Computed values

With SevenNet-0 (machine-learned potential), we obtain for Li6NiCl8 (Fm-3m) an atomic volume of 18 A^3/atom.
Calculations on trigonal GaAlNAs (#156) with PBE yield an atomic volume of 17 A^3/atom.
With PBE, we obtain for hexagonal TaNbC$_{2}$ (#187) an atomic volume of 13 A^3/atom.
Experimentally, unstrained AlPO4 (P3121) has a volume of 12.89 Å³/atom (diffraction). Calculations on tetragonal aluminium orthophosphate (#82) (under uniaxial strain of -1.2% in the [110] direction) with MACE-MPA-0 (machine-learned potential) yield an atomic volume of 16 A^3/atom.
With MS2, we obtain for orthorhombic MgCdSeTe (#25) an atomic volume of 31 A^3/atom.
Calculations on orthorhombic CoWP (#62) (pressure: 3 GPa) with PBE yield an atomic volume of 12 A^3/atom.
Calculations on Mg2PtGa (F-43m) with SevenNet-0 (machine-learned potential) yield an atomic volume of 16 A^3/atom.
When unstrained Ti (P63/mmc) is measured, the volume is 17.64 Å³/atom (diffraction). With GFN1-xTB (tight binding), we obtain for α-Ti (P63/mmc) (+0.8% biaxial strain in the (0001) plane) an atomic volume of 18 A^3/atom.
Measurements on unstrained AuCu (P4/mmm) find a volume of 14.39 Å³/atom (diffraction). Calculations on L10 AuCu (biaxial ε$_{∥}$ = +2%, (001) plane) with PET-OMat-S (machine-learned potential) yield an atomic volume of 15 A^3/atom.
With PBEsol, we obtain for Mn2ZrTiO6 (R3) (+0.5% uniaxial strain along [1-100]) an atomic volume of 11 A^3/atom.
Calculations on InGaPSb (Pmm2) (+2% biaxial strain in the (001) plane) with PBE+D3(BJ) yield an atomic volume of 28 A^3/atom.
Calculations on Tl6WO6 (R-3) with PBE yield an atomic volume of 24 A^3/atom.
With PBEsol, we obtain for rhombohedral Ga$_{3}$AlP$_{4}$ (#160) an atomic volume of 20 A^3/atom.
With PET-OMAD-S (machine-learned potential), we obtain for Zr3Si3N8 (P31c) an atomic volume of 13 A^3/atom.
With PBE, we obtain for monoclinic AlGaO3 (C2/m) an atomic volume of 10 A^3/atom.
Experimentally, unstrained BPO4 (I-4) has a volume of 10.38 Å³/atom (diffraction). Calculations on cristobalite-type boron orthophosphate (#82) (under uniaxial strain of -0.5% in the [100] direction) with r2SCAN yield an atomic volume of 10 A^3/atom.